DFT results

| Crystal | Symmetry | Case | Theory | Remark | Result | experimental value |
|---|---|---|---|---|---|---|
| triclinic C30H36Br2N2O4 | P-1 | under an applied pressure of 1.5 GPa | PET-OMAD-S+D3(BJ) (machine-learned potential) | - | volume per atom 8 Å^3/atom | C30H36Br2N2O4 (P-1) at ambient pressure: volume 9.52 Å³/atom (153 K, diffraction) |
| Rh2CoBi | I4/mmm | - | SevenNet-l3i5 (machine-learned potential) | - | lowest zone-center optical phonon frequency (negative if imaginary) 114.0 cm^-1 | - |
| orthorhombic K3TaSeTe3 | Cmc21 | Cm configuration, 39% heteroatomic pairs | r²SCAN | - | electron effective mass 0.96 m_0 | - |
| tetragonal ordered Nb0.375Ta0.625 | P4/mmm | - | r2SCAN-L | - | calculated band gap 0.0 eV | - |
| orthorhombic IrTeBr | Pmmn | - | HSE06+D3(BJ) | doubtful: it includes the strain energy of another functional's geometry | E_f -0.4 eV/atom | - |
| tetragonal In4SnSb2Se | I-42m | - | MACE-MPA-0 (machine-learned potential) | - | volume per atom 35 Å^3/atom | - |
| cubic SrFeO3 | - | (111) plane strained biaxially by -1% | r²SCAN | - | magnetization M 0.8 μB per atom | unstrained SrFeO3 (Pm-3m): saturation moment per atom 0.7 μB (in a saturating field, 4 K, pulsed-field magnetization along [111]) |
| rhombohedral NaFeAs2O6 | R3 | - | HSE06 | not the ground state | calculated band gap 2.9 eV | - |
| rhombohedral CdMn3Se2Te2 | R3m | - | PBEsol | not the ground state | volume per atom 28 Å^3/atom | - |
| tetragonal CrZn | P4/mmm | - | MS-PBEl | not the ground state; doubtful | DOS near EF (about ±0.2 eV) 0.693 states/eV per atom; avg. Fermi velocity vF 3.607 10⁵ m/s | - |
| InGaS3 | P61 | -2% biaxial strain in the (0001) plane | PBEsol | - | electron effective mass 0.20 m_0 | - |
| AlAgF6 | R-3 | -3% uniaxial strain along [0001] | PBEsol | doubtful: the average over energy may be far from the value at the Fermi level itself, and can even change the other way | DOS near EF (about ±0.2 eV) 1.332 states/eV per atom | - |
| MgZnO2 | P3m1 | -1.5% uniaxial strain along [11-20] | r²SCAN | doubtful | mh* (harmonic average over directions) 0.894 m_0 | - |
| triclinic C8H6N2O2Se4 | P-1 | (100) plane strained biaxially by -0.8% | HSE06+D3(BJ) | - | calculated band gap 1.3 eV | - |
| orthorhombic Ta2NbW5 | Cmmm | - | HSE12s+SOC | doubtful: it includes the strain energy of another functional's geometry | energy relative to the I4/mmm ordering 7.321 meV atom⁻¹ | - |
| orthorhombic In2BSbAs2 | Imm2 | - | HSE06 | - | DOS near EF (about ±0.2 eV) 0.046 states/eV per atom | - |